Calculated properties

We ran r²SCAN on CaIr2In2 in I4/mmm and found that its cell volume per atom is 22 Å³/atom.
When La2OS2 in P4/nmm is calculated with MACE-MPA-0+D3(BJ) (machine-learned potential), the cell volume per atom is 23 Å³/atom.
When Ba2IrAu in R3m (+2.4% biaxial strain in the (0001) plane) is calculated with GGA-PBEsol, the cell volume per atom is 38 Å³/atom.
When Ba2ScBiNb2O9 in Cmmm is calculated with r²SCAN, the cell volume per atom is 14 Å³/atom.
When Pt7Cu in Fm-3m is calculated with GGA-PBEsol, the cell volume per atom is 15 Å³/atom. Experimentally, it has a volume of 14.77 Å³/atom (diffraction).
We ran GGA-PBEsol on CoCu3Ni4 in Cmmm, orthorhombic and found that its cell volume per atom is 11 Å³/atom.
When CsLiSe in Cmcm, orthorhombic is calculated with HSE, the cell volume per atom is 39 Å³/atom.
We ran MACE-MPA-0 (machine-learned potential) on As3RbZn4 in P4/mmm, tetragonal (+0.5% (001) biaxial strain) and found that its cell volume per atom is 24 Å³/atom. When unstrained As3RbZn4 (P4/mmm) is measured, the volume is 22.52 Å³/atom (200 K, diffraction).
We ran Stillinger-Weber (force field) on Cd2Zn4S3Se3 in P3m1 and found that its cell volume per atom is 23 Å³/atom.
When La2NiGaO6 in C2/m (spins alternating (001) planes) is calculated with r²SCAN, the cell volume per atom is 12 Å³/atom.
When Kr in Im-3m, cubic (at 3 gigapascals) is calculated with LDA, the cell volume per atom is 31 Å³/atom.
We ran HSE on zinc-blende AlN (at 9 gigapascals) and found that its cell volume per atom is 10 Å³/atom. When AlN (P63mc) at ambient pressure is measured, the volume is 10.43 Å³/atom (diffraction).
We ran rMS-RPBEl on In3Ir4Zn3 in P2/m, monoclinic (remark: doubtful: the cell isn't fully relaxed) and found that its cell volume per atom is 18 Å³/atom.
We ran r²SCAN on Al7Mo6 in R-3m, rhombohedral (uniaxial [0001] strain of -2%) and found that its cell volume per atom is 15 Å³/atom.
We ran GGA-PBEsol on Ru7Ti in Fm-3m, cubic and found that its cell volume per atom is 14 Å³/atom.
We ran GGA-PBEsol on Al3As2Ga3Sb4 in P3m1, trigonal and found that its cell volume per atom is 27 Å³/atom.
We ran rev-vdW-DF2 on Ga6SeTe8 in P3m1, trigonal and found that its cell volume per atom is 26 Å³/atom.
When C3SiTaV in P3m1, trigonal (uniaxial [1-100] strain of +0.5%) is calculated with CHGNet 0.3.0 (machine-learned potential), the cell volume per atom is 12 Å³/atom.
We ran r²SCAN on Ag2V3 in I4/mmm, tetragonal and found that its cell volume per atom is 15 Å³/atom.
We ran GGA-PBEsol on MnRhCoGe in F-43m (-1% uniaxial strain along [111]) and found that its cell volume per atom is 12 Å³/atom.
When CuPt2 in Fd-3m, cubic is calculated with PET-OMAD-S (machine-learned potential), the cell volume per atom is 16 Å³/atom.
We ran GGA-PBEsol on Mn8Ta3Zn in P3m1, trigonal and found that its cell volume per atom is 12 Å³/atom.
We ran GGA-PBEsol on GaHf2O6Rb in P4/mmm, tetragonal (+1.5% (110) biaxial strain) and found that its cell volume per atom is 15 Å³/atom.
We ran GGA-PBEsol on IrNbSi in F-43m, cubic and found that its cell volume per atom is 17 Å³/atom. Measurements on IrNbSi (Pnma) find a volume of 14.76 Å³/atom (diffraction).